DFT results

SevenNet-l3i5 (machine-learned potential) gives Ba2ZrPbO6 (space group C2/m) an E_f of -2.48 eV/atom. DFT-PBEsol predicts that CoCuPtAl2 (space group Pmm2) (1 + 1 superlattice) has an E_f of -0.37 eV/atom. DFT-PBEsol gives LaCuO3 (space group R-3c) an E_f of -2.13 eV/atom. RPA@r2SCAN predicts that Ta2Al3 (space group C2/m) has an E_f of -0.25 eV/atom. Measurements on Ta2Al3 (phase not stated) find a formation enthalpy of -94.6 kJ/mol (298 K, Knudsen effusion mass spectrometry). DFT-PBEsol gives Hf2Ru (space group P4/mmm) an E_f of -0.50 eV/atom. PBEsol+D3 predicts that AgF2 (space group Immm) (remark: doubtful: it includes the strain energy of another functional's geometry) has an E_f of -1.03 eV/atom. When AgF2 (Pbca) is measured, the formation enthalpy is -360.1 kJ/mol (at 298 K, from a thermochemical table). DFT-HSE06 predicts that Ag4SiGeS2Te4 (space group Cm) (superlattice with 1/1 periodicity) has an E_f of -0.20 eV/atom. vdW-DF-C09 predicts that Pd2Al (space group I4/mcm) (remark: doubtful: it includes the strain energy of another functional's geometry) has an E_f of -0.63 eV/atom.